First-principles data

r2SCAN+rVV10 run on orthorhombic Cs2Pd3S6U in Fmmm finished: volume = 26.1 Å³ per atom [lab value: volume = 25.98 Å³/atom (100 K, diffraction)]
r2SCAN run on BaCu4S3 in Cmcm finished: volume = 18.0 Å³ per atom [lab value: volume = 18.24 Å³/atom (diffraction)]